Calculated properties

Compound & Space group & Theory & Average volume per atom [Å³/atom] & experiment \\
\hline
Re$_2$VTa$_2$ & P4/mmm, no. 123 & r²SCAN & 16 & - \\
Sc$_2$CdO$_4$ & Pnma, no. 62 & HSEsol & 11 & - \\
PdIBr & P4$_1$2$_1$2, no. 92 & r²SCAN & 31 & - \\
Be$_2$GeCN$_4$ & I$\bar{4}$, no. 82 & r²SCAN & 8 & - \\
SiC$_2$ & P4$_2$/mmc, no. 131 & r²SCAN & 11 & - \\
La$_3$NaO$_4$ & Pm$\bar{3}$m, no. 221 & r²SCAN & 16 & - \\
VRh$_{11}$O$_{18}$ & Pc, no. 7 & r2SCAN+U & 10 & - \\
CdHg$_3$Br$_8$ & R$\bar{3}$m, no. 166 & r2SCAN+rVV10 & 30 & - \\
Tc$_5$Si$_3$ & P4/mmm, no. 123 & r²SCAN & 13 & - \\
CaZn2Ti2Nb2O12 & R-3 & HSE06 & 12 & - \\
alpha-AlF$_3$ & R$\bar{3}$c, no. 167 & r²SCAN & 11 & volume 10.90 Å³/atom (diffraction) \\
NbTl$_2$I$_5$ & P4/mmm, no. 123 & r2SCAN+rVV10 & 43 & - \\
Mg2NiO4 & Imma & r2SCAN+U & 10 & - \\
manganese carbonate (MnCO3) & P2/c, monoclinic & r2SCAN+U & 11 & MnCO3 (R-3c): volume 10.29 Å³/atom (295 K, diffraction) \\
Ti$_3$Hf$_2$GeO$_{12}$ & P$\bar{1}$, no. 2 & r²SCAN & 10 & - \\
Au$_4$Sc$_3$Li & Im$\bar{3}$m, no. 229 & GGA-PBEsol & 18 & - \\
TlCs$_3$SiTe$_4$ & P$\bar{4}$3n, no. 218 & r2SCAN+rVV10 & 44 & - \\
TeO$_2$ & Fm$\bar{3}$m, no. 225 & r²SCAN & 13 & TeO2 (P41212): volume 14.70 Å³/atom (diffraction) \\
HfRuP8 & P-31c & r²SCAN & 17 & - \\
Zn$_{11}$Se$_{10}$ & P$\bar{4}$m2, no. 115 & r2SCAN+rVV10 & 23 & - \\
Li3BiTe & P4/nmm & r2SCAN+rVV10 & 23 & - \\
marcasite-type NiSb$_2$ & - & r²SCAN & 21 & volume 20.95 Å³/atom (diffraction) \\
BiLa$_6$Se$_7$ & R3, no. 146 & r²SCAN & 28 & - \\
AuBa$_2$P & Fm$\bar{3}$m, no. 225 & r2SCAN+rVV10 & 30 & - \\